[MACE-MPA-0 (machine-learned potential)] Ba₂TaTiO₆ (P4/mmm, #123): bulk modulus = 145 GPa
[r2SCAN] NiCuCl₆ (R3̄, #148): volume = 19.8 Å³ per atom
[r2SCAN] Sc4AlSiNO8 (P21/c): bulk modulus = 164 GPa
[OFR2] NbMoCo₆ (P4/mmm, #123): calculated band gap = 0.00 eV
[PBEsol] NaLiV₂Se₃S (C2/m, #12) (remark: doubtful: the gap is so narrow that the bands may be inverted): mean electron mass = 0.82 electron masses
[LDA] CoRu2Au (P4/mmm) (remark: doubtful): net moment = 0.19 μB per atom
[r2SCAN] HfZrTa₂NbC₅ (Imm2, #44), -3% isotropic strain within the (001) plane: lattice constant a = 3.118 Å, lattice constant b = 4.406 Å, lattice constant c = 16.38 Å, density = 11.58 g/cm³, mean distance to the nearest neighbour = 2.203 Å, shortest distance from Ta to its first shell of neighbours = 2.203 Å
[HSE06] CrWN₂ (R3m, #160), ++− spin pattern: largest spin moment on one atom = 3.253 μB
[TM] FePt3B4 (Pmm2): calculated band gap = 0.00 eV
[EV93] CO₂-III, P = 2 GPa: hole mass (harmonic mean over directions) = 2.743 m_e
[rVV10] Pb₄H₆Cl₁₀Si₄ (P1̄, #2), P = 3 GPa: volume = 20.8 Å³ per atom
[PBEsol] Cd₅Be₃S₇Te (Cm, #8): mean electron mass = 0.19 electron masses
[PBEsol] TaS₂ (P6̄m2, #187): density of states within about 0.4 eV of the Fermi level = 0.645 states/eV per atom
[HSE06] tetrataenite (NiFe), under +4.5% shear between [001] and [110]: density of states within about 0.2 eV of the Fermi level = 0.439 states/eV per atom, spin polarisation near the Fermi level = -55.55 %, largest spin moment on one atom = 3.157 μB [expt.: unstrained NiFe (alloy, Fm-3m): ordered moment = 2.6 μB (for Fe, neutron diffuse scattering)]
[PET-OMAD-S (machine-learned potential)] ZrW₂C₃ (Immm, #71) (remark: without LO-TO splitting): top optical phonon = 674 cm⁻¹
[LDA] NbCrPt₆ (P6̄m2, #187): density of states within about 0.2 eV of the Fermi level = 0.963 states/eV per atom, spin polarisation near the Fermi level = 38.91 %, largest spin moment on one atom = 2.636 μB
[r2SCAN] Ti3Ru (Immm): lattice constant a = 3.103 Å, lattice constant b = 4.486 Å, lattice constant c = 9.029 Å, density = 6.466 g/cm³, mean distance to the nearest neighbour = 2.616 Å, shortest distance from Ru to another atom = 2.578 Å
[r²SCANh] BaHfPb2O6 (P4mm): calculated smallest direct gap = 2.491 eV
[mBEEF] IrO2 (P42/mnm), +1.12% shear strain between [100] and [001]: density of states within about 0.2 eV of the Fermi level = 0.476 states/eV per atom, energy relative to the unstrained cell = 0.513 meV/atom, shear stress = 1.412 GPa
[MACE-MPA-0 (machine-learned potential)] GdGaO₃ (Pm3̄m, #221): volume = 11.5 Å³ per atom
[PBEsol] PdFe₂Te₄ (C2/m, #12), up-down-up-down spin configuration: net moment = 0.00 μB per atom
[PBEsol] MoFeCoGe (F4̄3m, #216): lowest optical phonon at the zone centre (negative if imaginary) = 191.9 cm⁻¹
[PBEsol] AgFe₂GaTe₄ (Aem2, #39) (remark: not the ground state): density of states within about 0.4 eV of the Fermi level = 0.965 states/eV per atom, spin polarisation near the Fermi level = -52.66 %, largest spin moment on one atom = 2.864 μB, energy relative to the I-42m order = 5.807 meV/atom
[PET-MAD-S 1.6 (machine-learned potential)] Ir₃RuO₈ (Immm, #71), under uniaxial strain of +3% in the [100] direction: volume = 10.7 Å³ per atom